When B1 argentous fluoride (+1% isotropic strain within the (110) plane) is calculated with DFT-PBEsol, the mean Fermi velocity is 2.186 10⁵ m/s, the energy relative to the unstrained cell is -0.242 meV/atom and the mean in-plane stress, positive in tension is -0.232 GPa.

We ran DFT (LDA) on In2IrMn (Fm-3m) (external pressure of 3 GPa) and found that its mean Fermi velocity is 3.183 10⁵ m/s and its largest spin moment on one atom is 3.390 μB.

We ran DFT (LDA) on PbZnS2 (P4mm) and found that its mean Fermi velocity is 4.756 10⁵ m/s.

When NiPtCu2 (Cmmm) is calculated with DFT-r2SCAN, the mean Fermi velocity is 3.731 10⁵ m/s and the largest spin moment on one atom is 0.790 μB.

We ran DFT-PBEsol on α-MnTe (P63/mmc) (-3% biaxial strain in the (0001) plane) and found that its mean Fermi velocity is 3.440 10⁵ m/s and its largest spin moment on one atom is 3.826 μB. Measurements on unstrained MnTe (P63/mmc) find an ordered moment of 4.62 μB (single crystal, for Mn, 2 K, single-crystal neutron diffraction).

When TaTiIr2 (P4/mmm) is calculated with DFT-r2SCAN (remark: doubtful), the mean Fermi velocity is 4.482 10⁵ m/s.

When HgSnS2 (P4mm) is calculated with rSCAN, the mean Fermi velocity is 8.491 10⁵ m/s.

We ran PBE+D3(BJ) on BiSnBr (P3m1) and found that its mean Fermi velocity is 3.746 10⁵ m/s.

We ran PW91 on hexagonal close-packed elemental magnesium (external pressure of 1.5 GPa) and found that its mean Fermi velocity is 9.931 10⁵ m/s.

When L12 Ni3Fe (Pm-3m) (+3% biaxial strain in the (001) plane) is calculated with DFT-PBEsol (remark: doubtful), the mean Fermi velocity is 2.809 10⁵ m/s.

We ran DFT-PBE on L12 Al3Li (strained +6.75% in shear between [001] and [110]) (remark: doubtful) and found that its mean Fermi velocity is 11.42 10⁵ m/s.

When Ca2LiGe (F-43m) is calculated with DFT-PBE (remark: doubtful), the mean Fermi velocity is 4.293 10⁵ m/s.